{"formula": "yttrium gold oxide YAuO₂", "sg": "P6₃/mmc", "xc": "MACE-MPA-0 (machine-learned potential)", "cell volume per atom [Å3/atom]": 17}
{"formula": "BaZn intermetallic", "sg": "Pm-3m", "xc": "HISS", "computed band-gap energy [eV]": 0.0}
{"formula": "MgMn5SSe5", "sg": "Cm", "case": "on the lattice of Ca5MgSSe5", "xc": "DFT (PBEsol)", "maximum site-projected spin moment [μ_B]": 4.485}
{"formula": "PbZrO₃ (PZO)", "sg": "P2₁/m", "case": "at 4 GPa", "xc": "hybrid DFT (HSE06)", "computed min. direct gap [eV]": 4.069}
{"formula": "NbPt₂S₆Se₂Ta", "sg": "Cm", "case": "-3% biaxial strain in the (001) plane", "xc": "GFN1-xTB (tight binding)", "density of states N(E) averaged over approximately EF ± 0.4 eV [states/eV per atom]": 0.503, "total energy per atom referenced to zero strain [meV atom⁻¹]": 9.570, "average in-plane normal stress (+ tensile, − compressive) [GPa]": -3.234}
{"formula": "cesium aluminum telluride CsAlTe₂", "sg": "C2/c", "xc": "HSE12s", "me* [m₀]": 0.66}
{"formula": "Ca6Se3O2", "sg": "C2/m", "case": "+1% biaxial strain in the (001) plane, other dimensions held", "xc": "DFT (PBEsol)", "total energy per atom referenced to zero strain [meV atom⁻¹]": 1.762, "average in-plane normal stress (+ tensile, − compressive) [GPa]": 1.255}
{"formula": "Mg₂Hf₂Zr intermetallic", "sg": "I4/mmm", "xc": "DFT (PBEsol)", "B0 [GPa]": 71}
{"formula": "silver vanadium telluride Ag₃VTe₄", "sg": "P-43m", "xc": "hybrid DFT (HSE06)", "softest optical mode frequency at q = 0 (negative if unstable) [1/cm]": 34.03}
{"formula": "CaGaAlSe4", "sg": "Cmcm", "xc": "r²SCAN+rVV10", "me* [m₀]": 0.45}
{"formula": "CsClF6", "sg": "R-3m", "xc": "PBEsol+D3(BJ)", "ΔEf [eV per atom]": -1.4}
{"formula": "Mg₂Zn₃Al intermetallic", "sg": "R-3m", "xc": "PET-MAD-S 1.6 (machine-learned potential)", "stiffness matrix element C44 [GPa]": 21.85, "polycrystalline Poisson's ratio ν (Hill average)": 0.333, "longitudinal wave speed cL in a polycrystal [km/s]": 4.559, "S-wave velocity of the polycrystalline material [km/s]": 2.279, "elastic-constant Debye temperature TD [K]": 298.9}
{"formula": "GaIn₄P₂Sb₃", "sg": "R3m", "case": "+2% biaxial strain in the (0001) plane, other dimensions held", "xc": "SevenNet-l3i5+D3(BJ) (machine-learned potential)", "softest optical mode frequency at q = 0 (negative if unstable) [1/cm]": 23.40}
{"formula": "AsCrS₄", "sg": "C2/m", "xc": "r²SCAN+rVV10", "cell volume per atom [Å3/atom]": 19}
{"formula": "FrLaO2", "sg": "P63/mmc", "xc": "DFT (r2SCAN)", "computed min. direct gap [eV]": 3.322}
{"formula": "AsRh₂SbSe₂", "sg": "P2₁", "xc": "TM", "computed band-gap energy [eV]": 0.6}
{"formula": "AuInSn", "sg": "Ima2", "xc": "DFT (PBEsol)", "ΔEf [eV per atom]": -0.1}
{"formula": "Fe2Sb2O7", "sg": "C2/m", "xc": "DFT (r2SCAN)", "remark": "not the ground state", "cell volume per atom [Å3/atom]": 14}
{"formula": "B33 NiTi", "sg": "Cmcm", "case": "-1.5% biaxial strain in the (001) plane, other dimensions held", "xc": "DFT (r2SCAN)", "avg. NN distance rNN [Å]": 2.506, "shortest bond length from Ni to its first coordination sphere [Å]": 2.506, "longest Ni bond length in the first coordination shell [Å]": 2.854}
{"formula": "Au₃Cl₃Cs₃KRb₂", "sg": "Cm", "xc": "DFT (r2SCAN)", "a [Å]": 8.378, "b [Å]": 14.51, "cell length c [Å]": 8.600, "theoretical density [g/cm3]": 4.388, "avg. NN distance rNN [Å]": 3.349, "angle β between the conventional lattice vectors a and c [deg]": 109.0}
{"formula": "AlBiS₆Sb₂", "sg": "R3m", "xc": "r²SCAN+D3(BJ)", "ΔEf [eV per atom]": -0.5}
{"formula": "YAu₂In₂ intermetallic", "sg": "I4/mmm", "xc": "DFT (PBEsol)", "remark": "without LO-TO splitting", "top zone-centre optical mode [1/cm]": 174}
{"formula": "GaInS₂Se", "sg": "Cmc2₁", "case": "-0.75% uniaxial strain along [010]", "xc": "evGW@r²SCAN", "computed min. direct gap [eV]": 2.929}
{"formula": "H₂ILa", "sg": "R-3m", "xc": "HSE06+D3(BJ)", "cell volume per atom [Å3/atom]": 20}
{"formula": "ilmenite-type ZnSiO3", "sg": "R-3", "case": "at 5 GPa", "observed": "ZnSiO3 (C2/c) at ambient pressure: volume 11.05 Å³/atom (diffraction)", "xc": "rigid-ion Morse (force field)", "cell volume per atom [Å3/atom]": 9}
{"formula": "barium strontium tin nitride BaSrSn₂N₄", "sg": "I-4", "case": "-0.5% uniaxial strain along [110]", "xc": "vdW-DF-cx", "computed min. direct gap [eV]": 1.169}
{"formula": "AgAuGa₄In₂La₂", "sg": "C2", "case": "+0.8% biaxial strain in the (001) plane", "xc": "hybrid DFT (HSE06)", "computed band-gap energy [eV]": 0.0}
{"formula": "gold bismuth selenide Au₃BiSe₄", "sg": "I-42m", "xc": "SevenNet-0 (machine-learned potential)", "remark": "doubtful: it relaxed to a cell whose proportions differ from the given one's by over 8%", "cell volume per atom [Å3/atom]": 28}
{"formula": "AgIn", "sg": "P63/mmc", "xc": "hybrid DFT (HSE06)", "cell volume per atom [Å3/atom]": 23}
{"formula": "magnesium cadmium zinc selenide Mg₂CdZn₂Se₅", "sg": "R3m", "case": "+1.5% biaxial strain in the (0001) plane, other dimensions held", "xc": "DFT (PBEsol)", "softest optical mode frequency at q = 0 (negative if unstable) [1/cm]": 31.62}
{"formula": "B2 RhGa", "sg": "Pm-3m", "observed": "volume 13.55 Å³/atom (diffraction)", "xc": "DFT (r2SCAN)", "cell volume per atom [Å3/atom]": 14}
{"formula": "yttrium gallium oxide Y₃GaO₆", "sg": "R3", "xc": "DFT (r2SCAN)", "theoretical density [g/cm3]": 5.475, "avg. NN distance rNN [Å]": 2.091, "a [Å]": 5.594, "cell length c [Å]": 14.52, "mean Ga–neighbor distance (6 nearest neighbors) [Å]": 2.044, "mean Y–neighbor distance (6 nearest neighbors) [Å]": 2.287}